Calculated properties

| compound | space group | case | theory | calculated Eg [eV] | lab value |
|---|---|---|---|---|---|
| SnPtS2Se2 | C2/m | - | rVV10 | 0.19 | - |
| cadmium stannate (Cd2SnO4) | Pbam | +2.4% biaxial strain in the (100) plane, other dimensions held | GW (G₀W₀@r²SCAN) | 1.44 | - |
| chalcopyrite silver aluminium selenide | I-42d | +2% uniaxial strain along [001], other dimensions held | HSE06 | 2.27 | unstrained AgAlSe2 (I-42d): band gap = 2.7 eV (powder, diffuse reflectance) |
| L21 ScPt2In | - | - | TM | 0.00 | - |
| In3GaAlP5 | Cm | at 6 GPa | DD-RSH-CAM | 2.09 | - |
| CrB-type tantalum monoboride | - | +1.5% shear strain between [100] and [010] | HSE03 | 0.00 | unstrained TaB (Cmcm): band gap = 0 eV (a metal, no gap) |
| CsSbS2 | R-3m | - | PBEsol | 0.73 | - |
| Ge2BiSbSe5 | Cm | +1% uniaxial strain along [100], other dimensions held | HSE06 | 0.43 | - |
| AgCuBi | I4mm | on the lattice of AgCuIn | PBEsol | 0.00 | - |
| HfSnPt3Se10 | P3m1 | at 1.5 GPa | HSE06+D3(BJ) | 0.00 | - |
| KSc2FeO6 | R-3 | - | PBEsol+SOC | 0.70 | - |
| ZrSn2S6 | R-3 | on the lattice of ZrSn2Se6 | optB88-vdW | 0.43 | - |
| Mg4CdZnO6 | P-3m1 | - | HSE06 | 3.86 | - |
| CsCl-type ruthenium aluminide | - | -0.75% biaxial strain in the (110) plane | r2SCAN | 0.00 | unstrained RuAl (Pm-3m): band gap = 0 eV (metallic, no gap) |
| Cu2HgSnS2Se2 | Fmm2 | - | HSE06 | 0.61 | - |
| V3Mo2 | I4/mmm | on the lattice of Ti3Mo2 | HSE06 | 0.00 | - |
| SrZn2AlSi | I4mm | - | HSE12s | 0.00 | - |
| ZrCu2Ge2 | Fmmm | - | LDA | 0.00 | - |
| BeCd4SSe4 | R3m | - | DD-r²SCANH | 2.20 | - |
| AlGa3P2Sb2 | C2 | -3% biaxial strain in the (100) plane | SCAN+rVV10 | 1.11 | - |
| WRu4Al3 | I4/mmm | -2.25% uniaxial strain along [100] | HSE06 | 0.00 | - |
| MgCd2HgSe4 | I-42m | - | HSE06 | 1.59 | - |
| Zn3SSe2 | Cmc21 | - | HISS | 3.34 | - |
| NiRh2 | Immm | - | HSE06 | 0.00 | - |
| HfGeS4 | I41/a | - | HSE06 | 0.92 | - |
| W2CSi | Pmm2 | - | HSE06 | 0.00 | - |
| lanthanum indate (LaInO3) | P63/mmc | at 8 GPa | PBEsol0 | 4.42 | - |
| ordered PbS0.8Te0.2 | R-3m | +2% biaxial strain in the (11-20) plane | PBEsol | 0.21 | - |
| Pb2AlTaO6 | Fm-3m | on the lattice of Ba2AlTaO6 | r2SCAN | 3.22 | - |
| Zn2CdHgS3Se | Pm | +1.2% biaxial strain in the (001) plane | RS-DDH | 1.61 | - |
| BaAg2SnS2Se2 | C2 | -1% biaxial strain in the (001) plane | DD-PBE0 | 1.18 | - |
| Nb2Zr4B3C | C2 | - | r²SCAN+SOC | 0.00 | - |